Computed values

crystal; symmetry; functional; result; measured
B1 KCl; -; revTPSS; volume 32.2 Å³/atom; volume = 31.08 Å³/atom (298 K, diffraction)
BaMgF₄ (barium magnesium fluoride); Cmc2₁, #36; r2SCAN, Reuss's bound, as under hydrostatic pressure; bulk modulus 57 GPa; bulk modulus = 60.65 GPa (orthorhombic, 293 K, adiabatic, Hill average of single-crystal constants, ultrasonic pulse)